## epsilon-Sn2Au, (100) surface plane, 6.9 Å film
DFT-r2SCAN results
DOS within ~0.2 eV of E_F: 0.378 states/eV per atom

## AlPt2Mg3 (Fd-3m), Fe(Pt) defect, 1 in 8
DFT-PBEsol results
energy of substitution: 2.4 eV

## Cs2HF (R-3m), (11-20) surface, 6.5 Å film
DFT-PBEsol results
height difference between the highest and lowest nuclei in the film: 4.508 Å
closest atom–atom distance: 2.803 Å

## lithium niobate-type ZnGeO3, (11-20) surface plane, 7.6 Å film
PBE+D3 results
remark: doubtful: it includes the strain energy of another functional's geometry
γ_surf: 1.3 J m⁻²

## InI (Cmcm), (010) surface plane, 18.7 Å film
r2SCAN+rVV10+SOC results
theoretical bandgap energy: 1.4 eV

## FeCrSeTe (P3m1)
MACE-MPA-0 (machine-learned potential) results
G_Hill: 23.99 GPa
VRH Young's modulus: 61.71 GPa
single-crystal elastic constant C11: 84.53 GPa
single-crystal elastic constant C12: 41.49 GPa
single-crystal elastic constant C13: 33.80 GPa
single-crystal elastic constant C33: 56.99 GPa

## Ga4Se3S (P3m1), H(i)^× defect, 32-atom cell, from the pure elements
PBE+D3(BJ) results
remark: doubtful
E_form: 1.4 eV

## Al5Ni (P2/m), Ni(Al)^× defect (next to 10 Al and 2 Ni), 36-atom cell
DFT-PBEsol results
DOS within ~0.4 eV of E_F: 0.376 states/eV per atom

## Ni2PtFe (P-6m2), (11-20) surface plane, 7.9 Å film
DFT-PBE results
vacuum work function: 4.7 eV

## Zn4CdS4Se (R3m)
Stillinger-Weber (force field) results
volume per atom: 21 A^3/atom

## cubic BAs (F-43m), (110) surface, 10.1 Å film
PBE+D3(BJ) results
EA: 4.8 eV

## ScBS3 (I-4m2), (100) surface, 6.8 Å film
DFT-PBE results
EA: 5.9 eV

## lonsdaleite Ge, (11-20) surface plane, 4.0 Å film, hydrogen-capped
HSEsol results
EA: 2.5 eV

## Pt2Sn3 (P63/mmc), (0001) surface, 19.5 Å film
DFT (LDA) results
vacuum work function: 4.2 eV

## BaTeS2 (P-421m)
SevenNet-0 (machine-learned potential) results
single-crystal elastic constant C44: 3.88 GPa
ω_max(Γ) of the simulation cell: 265.4 cm^-1
ν_H: 0.396
longitudinal sound velocity v_l (polycrystalline): 2.708 km/s
polycrystalline shear wave velocity: 1.126 km/s
θ_D^el: 123.3 K

## NaSi2N3 (Cmc21)
PET-MAD-S 1.6 (machine-learned potential) results
ΔH_f: -1.2 eV/atom

## AlIn3N4 (Pm)
MACE-MPA-0 (machine-learned potential) results
volume per atom: 15 A^3/atom

## GaAlIn4As6 (Cm), V(In)^× defect (site 2 of 2), 36-atom cell
DFT-r2SCAN results
average outward displacement of the defect's nearest neighbors: -0.231 Å
largest host-atom relaxation distance: 0.346 Å

## Zr4HfC2N3 (Cm), V(Zr)^× defect (site 1 of 4), 30-atom cell, from the pure elements
AM05 results
remark: doubtful: it includes the strain energy of another functional's geometry
E_form: 6.0 eV

## A-type Y2O3 (P-3m1), (0001) surface plane, 11.6 Å film
LDA (VWN) results
remark: doubtful: it includes the strain energy of another functional's geometry
γ_surf: 1.1 J m⁻²
measured: Y2O3 (cubic, Ia-3): mean surface energy 1.66 J/m² (surface enthalpy)

## Ba2Li2CS (P-6m2)
DFT-PBEsol results
theoretical minimum direct energy gap: 0.574 eV

## Mg2Si (Fm-3m)
DFT (LDA) results
volume per atom: 21 A^3/atom
measured: volume 21.22 Å³/atom (diffraction)

## WGe2 (I4/mmm), (001) surface plane, 8.3 Å film
DFT-PBEsol results
theoretical bandgap energy: 0.0 eV

## HfSn4S7Se3 (P1), As substituting for Se (site 1 of 3), 1 in 6
PBE+D3(BJ) results
energy of substitution: 1.5 eV